Simulation summary

DFT-PBE gives α-cristobalite-like CO2 (P41212) a volume per atom of 7.8 A^3/atom. When CO2 (Pa-3) is measured, the volume is 14.82 Å³/atom (150 K, diffraction).

DFT-PBE gives InScSi₂O₇ (C2, no. 5) (+3% uniaxial strain along [010]) a volume per atom of 12.3 A^3/atom.

PET-MAD-S 1.6+D3(BJ) (machine-learned potential) predicts that HfSiO₄ (I-4m2, no. 119) has a volume per atom of 11.2 A^3/atom. Experimentally, HfSiO4 (I41/amd) has a volume of 10.73 Å³/atom (diffraction).

MACE-MPA-0 (machine-learned potential) gives Heusler InAu₂Y (Fm-3m, no. 225) a volume per atom of 21.6 A^3/atom. Experimentally, it has a volume of 20.47 Å³/atom (diffraction).

CHGNet 0.3.0+D3(BJ) (machine-learned potential) gives InAsO₄ (P3₁21, no. 152) (+0.8% biaxial strain in the (0001) plane) a volume per atom of 13.9 A^3/atom.

DFT-PBEsol predicts that HfNbN2 (P-6m2) has a volume per atom of 10.9 A^3/atom.

PET-OMat-S (machine-learned potential) gives Fe₂VTa (P4/mmm, no. 123) a volume per atom of 12.9 A^3/atom.

DFT-r2SCAN predicts that ZrTa (P-3m1) has a volume per atom of 20.5 A^3/atom.

DFT-PBE gives Li4Fe3Ge (R32) a volume per atom of 14.3 A^3/atom.

MACE-MPA-0 (machine-learned potential) predicts that PtNiAu2 (P2/m) has a volume per atom of 15.8 A^3/atom.

DFT-PBEsol gives Ba₄KSb₃O (I4/mcm, no. 140) a volume per atom of 35.5 A^3/atom.

MACE-MPA-0 (machine-learned potential) predicts that As₂S₂Te (I4₁md, no. 109) has a volume per atom of 28.7 A^3/atom.

DFT-PBEsol predicts that HfTi3O8 (Immm) has a volume per atom of 10.9 A^3/atom.

DFT-r2SCAN predicts that In₂TeS (Fmmm, no. 69) (+2% biaxial strain in the (100) plane) has a volume per atom of 31.2 A^3/atom.

DFT-PBEsol gives Hf₂LaNaO₆ (I-42m, no. 121) (at 4 GPa) a volume per atom of 12.8 A^3/atom.

PET-OMat-S (machine-learned potential) gives Pt₂PdTe₃ (Cmc2₁, no. 36) (+1% biaxial strain in the (001) plane) a volume per atom of 22.5 A^3/atom.